Simulation summary

CaFeOSe (P21)
functional: PBE0
calculated energy band gap: 3.66 eV
experiment: CaFeOSe (orthorhombic layered, corner-shared FeSe2O2 tetrahedra, Pnma): band gap = 1.83 eV (single crystal, 300 K, single-crystal optical absorption)

cubic triiron aluminide (Fm-3m, no. 225), +1% (001) biaxial strain
functional: DFT-r2SCAN
density: 6.774 g/cc
average nearest-neighbor distance ⟨d<sub>NN</sub>⟩: 2.494 angstrom
smallest first-neighbour distance of iron: 2.494 angstrom
maximum first-shell bond length around iron: 2.494 angstrom
out-of-plane strain normal to (001): -3.593 %
experiment: unstrained Fe3Al (Fm-3m): density = 6.72 g/cm³

rhombohedral CdGaBiSe (R3m, no. 160)
functional: PET-OMat-S (machine-learned potential)
atomic volume: 32.0 Å^3/atom

ScZr2Al (I-4m2)
functional: DFT-r2SCAN
lowest q = 0 optical phonon frequency ν<sub>opt</sub> (minus sign if imaginary): 117.1 1/cm
basal-plane resistivity due to electron-phonon scattering at 300 K: 82.25 micro-ohm cm
c-axis electron-phonon resistivity at 300 K: 64.17 micro-ohm cm
electron-phonon coupling constant λ: 0.355
conduction-electron mean free path at 300 K: 4.262 nm